When Ba2ZrRuO6 [C2/m] is calculated with LDA, the computed E_g is 0.00 eV.
We ran HSE06 on BaSnZr2O6 [Pmm2] and found that its computed E_g is 3.92 eV.
We ran r2SCAN+D4 on CdSO4 [Cmcm] and found that its computed E_g is 4.00 eV.
In experiments on Ga0.5In0.5As (alloy, F-43m), the band gap is 0.72 eV (polycrystal, 300 K, direct, n = 5e16 to 2.5e18 cm-3, photoconductivity). We ran HSE03 on a (11-20) slab of InGaAs2 [P3m1] (4.2 Å thick) and found that its computed E_g is 2.24 eV.
We ran r2SCAN on In6WO12 [R-3] and found that its computed E_g is 2.37 eV.
When GaAl4As2P3 [P1] is calculated with HSE06@PBE, the computed E_g is 2.17 eV.
In the lab, ZrO2 (P21/c) shows a band gap of 5.83 eV (monoclinic, direct). When monoclinic ZrO2 [P21/c] is calculated with AM05, the computed E_g is 3.58 eV.
We ran LDA on a (10-10) slab of Zn2SSe [P63mc] (10.1 Å thick) and found that its computed E_g is 1.54 eV.
In experiments on bulk Lu2O3 (cubic, Ia-3), the band gap is 5.8 eV. We ran PBEsol on a (0001) slab of Lu2O3 [P-3m1] (11.3 Å thick) and found that its computed E_g is 3.99 eV.
When BaMg2Sb2 [P4/nmm] is calculated with r2SCAN+rVV10, the computed E_g is 0.00 eV.
When bulk SiO2 (P42/mnm) is measured, the optical gap is 8.75 eV (single crystal, 290 K, optical absorption threshold). We ran PBE on a (110) slab of stishovite (SiO2) [P42/mnm] (8.9 Å thick) and found that its computed E_g is 3.57 eV.
Measurements on bulk MoAlB (Cmcm) find a band gap of 0 eV (a metal, no gap). When a (001) slab of MoAlB MAB phase [Cmcm] (7.7 Å thick) is calculated with vdW-DF, the computed E_g is 0.00 eV.
When a (100) slab of GeSi5 [I-4m2] (slab thickness 5.8 Å, H-passivated) is calculated with HSE06@PBE, the computed E_g is 2.19 eV.
We ran PBE on a (11-20) slab of BeSnAs2 [R3m] (6.0 Å thick) and found that its computed E_g is 0.00 eV.
As measured, bulk PbS (Fm-3m) has a band gap of 0.41 eV (powder, diffuse reflectance). We ran HSEsol on the (001) surface of galena (PbS) [Fm-3m] (6.0 Å film) and found that its computed E_g is 2.23 eV.
When ZrPtSe2Te2 [Pm] is calculated with LDA, the computed E_g is 0.00 eV.
We ran PBEsol on the (110) surface of Fe4Co [I4/m] (8.9 Å film) and found that its computed E_g is 0.00 eV.
Measurements on MgZn2O3 (alloy, P63mc) find a band gap of 3.99 eV (film, optical transmission). We ran PBE+D3(BJ) on a (11-20) slab of MgZn2O3 [P3m1] (6.5 Å thick) and found that its computed E_g is 1.81 eV.
In the lab, bulk FeSi (cubic B20, P213) shows a band gap of 0.07 eV (single crystal, infrared reflectivity). We ran HSE06 on the (001) surface of epsilon-FeSi [P213] (6.6 Å film) and found that its computed E_g is 0.00 eV.
When a (11-20) slab of TaN (thickness ≈ 10 Å, V substituted for the outermost Ta) is calculated with HSE06, the computed E_g is 0.00 eV.
When a (100) slab of Cs2S3 [Cmc21] (15.1 Å thick) is calculated with PBE, the computed E_g is 1.51 eV.
When bulk ZnSe (wurtzite, P63mc) is measured, the band gap is 2.8 eV (0 K, direct). When the (10-10) surface of wurtzite ZnSe [P63mc] (10.5 Å film) is calculated with HSE06, the computed E_g is 2.70 eV.
In the lab, InSe (P63/mmc) shows a band gap of 1.27 eV (300 K, optical absorption). We ran r2SCAN on beta-InSe [P63/mmc] and found that its computed E_g is 0.82 eV.
When the (001) surface of TiGeO4 [I41/a] (7.7 Å film) is calculated with HSE06, the computed E_g is 4.52 eV.